Simulation summary

HSE06 hybrid DFT run on KAu5S4 (#87) finished: formation energy = -0.28 eV atom⁻¹
r2SCAN meta-GGA run on Mn3ReO6 (#146) finished: theoretical smallest direct band-gap energy Eg,dir = 0.38 eV
r2SCAN meta-GGA run on vanadium diboride (#166) finished: cell volume per atom = 8.3 Å³ per atom [experiment: VB2 (P6/mmm): volume 7.93 Å³/atom (295 K, diffraction)]
GGA-PBE run on LuSI (#59) finished: cell volume per atom = 37.0 Å³ per atom
r2SCAN meta-GGA run on Ra2LaBiO6 (#146) finished: formation energy = -2.40 eV atom⁻¹
r2SCAN meta-GGA run on Hf5Ga4 (P63/mcm) (remark: the magnetic order is undecided) finished: magnetic moment = 0.00 μB/atom
GGA-PBE run on TaMo2B2 (#127) finished: magnetic moment = 0.00 μB/atom
r2SCAN meta-GGA run on NbW2B6 (#191) finished: B0 = 316 GPa
r2SCAN meta-GGA run on CsMgSb (#198) finished: magnetic moment = 0.00 μB/atom
r2SCAN meta-GGA run on FrCsSe2 (#119) finished: cell volume per atom = 58.5 Å³ per atom
r2SCAN+rVV10 run on TeAtI (#42) finished: cell volume per atom = 40.7 Å³ per atom
r2SCAN meta-GGA run on caesium cadmium triiodide (#62) finished: theoretical smallest direct band-gap energy Eg,dir = 1.11 eV
DD-r2SCANH with spin-orbit coupling run on Tl4TeO5 (P-1) finished: DD-r2SCANH minimum direct gap minus fundamental gap = 0.00 eV
rev-vdW-DF2 run on TlPtO3 (#12) finished: ρ_calc = 8.51 g/cc, decomposition energy ΔEd (compound minus competing phases) = 142 meV atom⁻¹
r2SCAN+U run on FeRe3O12 (#203) (remark: the magnetic order is undecided) finished: magnetic moment = 0.31 μB/atom
r2SCAN meta-GGA run on BiRhTe (#29) finished: cell volume per atom = 23.6 Å³ per atom